DFT results

Within GGA-PBEsol, beta-AuCd is found to have a density of states within about 0.2 eV of the Fermi level of 0.248 states/eV per atom and a mean Fermi velocity of 15.30 10⁵ m/s.

Within r²SCAN, Al<sub>5</sub>As<sub>3</sub>P<sub>2</sub> in R3m is found to have a volume of 21.9 Å³/atom.

CaF<sub>2</sub>I<sub>2</sub>Mn in R-3m (on the lattice of CaHgF2I2) was studied in RPBE, where its net moment equals 0.83 μB/atom.

Ge<sub>3</sub>Si in R3m was studied in GGA-PBE, where its energy of formation equals 0.02 eV/atom.

MgO<sub>2</sub>Zn in R3m (+0.8% biaxial strain in the (0001) plane) was studied in rigid-ion Morse (force field), where its energy relative to the unstrained cell equals 1.099 meV/atom and its mean in-plane stress, positive in tension equals 1.837 GPa.

rock-salt silver(I) chloride in Fm-3m (-3% biaxial strain in the (111) plane) was studied in GGA-PBEsol, where its volume equals 19.8 Å³/atom. In the lab, unstrained AgCl (Fm-3m) shows a volume of 21.33 Å³/atom (diffraction).

Within GGA-PBE, CaFeO<sub>6</sub>PbTa in F-43m is found to have a net moment of 0.50 μB/atom.

Within GGA-PBEsol, AgCGa in F-43m (remark: doubtful) is found to have a lowest optical phonon at the zone centre (negative if imaginary) of -95.63 cm⁻¹.

Within GGA-PBE, manganese aluminum in Pm-3m (+3% shear strain between [110] and [001]) is found to have a density of states within about 0.2 eV of the Fermi level of 0.981 states/eV per atom, a mean Fermi velocity of 2.682 10⁵ m/s, a spin polarisation near the Fermi level of -82.81 %, a largest spin moment on one atom of 1.844 μB, an energy relative to the unstrained cell of 3.150 meV/atom and a shear stress of 2.714 GPa. In the lab, unstrained MnAl (τ, P4/mmm) shows an ordered moment of 1.94 μB (for Mn).

GeSi<sub>2</sub> in Cm (-0.75% biaxial strain in the (001) plane) was studied in GGA-PBEsol, where its volume equals 20.8 Å³/atom.

Within r²SCAN, Ba<sub>2</sub>O<sub>6</sub>PbSn in P4/mmm is found to have a lattice constant a of 4.215 Å, a lattice constant c of 8.444 Å, a density of 7.710 g/cm³, a mean distance to the nearest neighbour of 2.255 Å, a shortest distance from Pb to its first shell of neighbours of 2.107 Å and a longest distance from Pb to its first shell of neighbours of 2.184 Å.

Within GGA-PBEsol, Pb2SbTaO6 in Amm2 is found to have a volume of 15.4 Å³/atom.

CuOSZn in Pmmm was studied in GGA-PBE, where its density equals 4.952 g/cm³, its mean distance to the nearest neighbour equals 2.135 Å, its lattice constant a equals 3.384 Å, its lattice constant b equals 3.650 Å, its lattice constant c equals 4.804 Å and its mean distance from the Zn site to its 8 nearest neighbours equals 2.713 Å.

Within GGA-PBE, SnCl4 in P2/c is found to have a mean electron mass of 0.76 m_e.

CrMoN<sub>2</sub> in P-3m1 (P-3m1 order with 62% unlike pairs) was studied in SevenNet-l3i5 (machine-learned potential) (remark: doubtful: the cells may differ in a second way, such as a distortion that only some of them made, so their differences needn't come from the stated change), where its bulk modulus equals 307 GPa.

WMo in R-3m (at 6 GPa) was studied in GGA-PBE, where its density of states within about 0.2 eV of the Fermi level equals 0.749 states/eV per atom and its mean Fermi velocity equals 6.894 10⁵ m/s.

Mo<sub>3</sub>W in P2/m (+3% biaxial strain in the (001) plane) was studied in GGA-PBEsol, where its lattice constant a equals 2.802 Å, its lattice constant b equals 4.571 Å, its lattice constant c equals 5.082 Å, its density equals 12.25 g/cm³, its mean distance to the nearest neighbour equals 2.660 Å and its shortest distance from W to its first shell of neighbours equals 2.663 Å.

A sheet of PbSnI6 was studied in HSE06+D3(BJ), where its electron affinity equals 5.10 eV.

Within HSE03, NaBaHfBiO6 in F-43m is found to have a calculated band gap of 2.88 eV.

cubic perovskite cadmium titanium oxide in Pm-3m was studied in r²SCAN (remark: doubtful: it includes the strain energy of another functional's geometry), where its energy of formation equals -2.38 eV/atom. Experiment gives CdTiO3 (phase not stated) a formation enthalpy of -1231.8 kJ/mol (298 K).

Within GGA-PBE, Co<sub>2</sub>Fe<sub>3</sub>MnPt<sub>2</sub> in Pmmm is found to have a density of states within about 0.2 eV of the Fermi level of 0.968 states/eV per atom, a spin polarisation near the Fermi level of -15.97 % and a largest spin moment on one atom of 2.996 μB.

Within r²SCAN, Cu3VSeS3 in R3m (+0.75% biaxial strain in the (0001) plane) is found to have a strain normal to the (0001) plane of -0.607 %.

Ge<sub>3</sub>IrLa in I4mm was studied in PET-MAD-S 1.6 (machine-learned potential), where its volume equals 19.9 Å³/atom.

SnReSe4 in P-6m2 (+1.2% shear strain between [11-20] and [1-100]) was studied in optB88-vdW, where its calculated band gap equals 0.00 eV.